Formula & Space group & System & Method & Remark & Result & measured \\
\hline
CaRuO3 & Cmcm & - & optB88-vdW & - & volume 11.3 Å^3/atom & CaRuO3 (Pnma): volume 11.29 Å³/atom (diffraction) \\
tetragonal Sr$_2$PtPd$_3$Ga$_4$ & #115 & - & PBEsol & - & electronic DOS in a window of about ±0.4 eV centered on the Fermi energy 0.516 states/eV per atom & - \\
orthorhombic Ca$_2$H$_3$F & #26 & - & N12 & - & calculated VBM–CBM gap 3.64 eV & - \\
LaRuIn & P-62m & - & vdW-DF-cx & - & electronic DOS in a window of about ±0.2 eV centered on the Fermi energy 0.725 states/eV per atom & - \\
Zr2ScRhCu2Al3 & Amm2 & - & PBEsol & doubtful: the average over energy may be far from the value at the Fermi level itself, and can even change the other way & electronic DOS in a window of about ±0.4 eV centered on the Fermi energy 0.796 states/eV per atom & - \\
PtNi5Al6 & Cmmm & neutral C interstitial, 36-atom cell & r²SCAN & - & maximum change in position of a host atom 0.333 Å & - \\
triclinic GeSiC & #1 & neutral vacancy on the Ge sublattice (site 1 of 4), supercell of 48 atoms & r²SCAN & - & avg. 1NN radial relaxation around the defect (+ outward, − inward) -0.258 Å; maximum change in position of a host atom 0.477 Å & - \\
hexagonal Rh$_6$BSn$_4$ & #194 & Ga substituting for B, on 1 of 4 sublattice sites & r2SCAN+SOC & - & electronic DOS in a window of about ±0.4 eV centered on the Fermi energy 0.293 states/eV per atom & - \\
trigonal SrAg$_2$S$_2$ & #164 & (0001) face, thickness t = 13.8 Å & HISS+SOC & - & calculated VBM–CBM gap 2.31 eV & - \\
monoclinic Si$_3$CGe$_2$ & #8 & neutral interstitial Ge, supercell of 36 atoms & PBEsol & - & electronic DOS in a window of about ±0.4 eV centered on the Fermi energy 0.104 states/eV per atom & - \\
hexagonal Cu$_3$Zn & #194 & Al substituting for Zn, on 1 of 6 sublattice sites & PET-OMat-S (machine-learned potential) & - & substitution energy -0.50 eV & - \\
Pt3Ag5 & R-3m & Au substituting for Ag (site 1 of 3), 1 in 20 & r2SCAN+D3(BJ) & - & electronic DOS in a window of about ±0.4 eV centered on the Fermi energy 0.380 states/eV per atom & - \\